First-principles data

Q: What does HSE12s give for NaAuTe (space group P6₃mc, hexagonal)?
A: The cell volume per atom is 26.8 Å³ per atom.
Experiment gives NaAuTe (P63/mmc) a volume of 25.54 Å³/atom (diffraction).

Q: What does PET-OMAD-S (machine-learned potential) give for Cd₂SnO₄ (space group C2/m, monoclinic)?
A: The cell volume per atom is 13.4 Å³ per atom.
Experiment gives Cd2SnO4 (Pbam) a volume of 12.51 Å³/atom (diffraction).

Q: What does r²SCAN give for rock-salt YSb (space group Fm-3m)?
A: The cell volume per atom is 29.9 Å³ per atom.
In the lab, it shows a volume of 29.28 Å³/atom (diffraction).

Task: estimate the PBEsol result for LaCuO₃ (space group R-3c, rhombohedral) (uniaxial strain ε = +1.2% along [11-20]).
Answer: cell volume per atom 11.3 Å³ per atom
Experiment gives unstrained LaCuO3 (R-3c) a volume of 11.54 Å³/atom (diffraction).

Task: estimate the MACE-MPA-0+D3(BJ) (machine-learned potential) result for MgGa4O7 (space group C2/c) (at 1.5 GPa).
Answer: cell volume per atom 12.3 Å³ per atom

Q: What does r2SCAN+D3(BJ)-ATM give for β-BeO?
A: The cell volume per atom is 7.1 Å³ per atom.
Experiment gives BeO (P42/mnm) a volume of 6.97 Å³/atom (diffraction).

Task: estimate the PBEsol result for YHfGe (space group P4/nmm).
Answer: cell volume per atom 22.1 Å³ per atom

Task: estimate the BLYP result for LiCu₂VSe₄ (space group P-42m, tetragonal).
Answer: cell volume per atom 27.1 Å³ per atom

Q: What does HISS+SOC give for Si₆CGe₅ (space group C2, monoclinic)?
A: The cell volume per atom is 18.7 Å³ per atom.

Task: estimate the PET-OMAD-S (machine-learned potential) result for Ge2SnS2Te (space group Cm).
Answer: cell volume per atom 23.0 Å³ per atom

Q: What does r2SCAN+SOC give for IrCu₂Al₃ (space group P-3m1, trigonal)?
A: The cell volume per atom is 13.1 Å³ per atom.

Task: estimate the PBEsol result for Mo₂SnP (space group Pmn2₁, orthorhombic).
Answer: cell volume per atom 16.6 Å³ per atom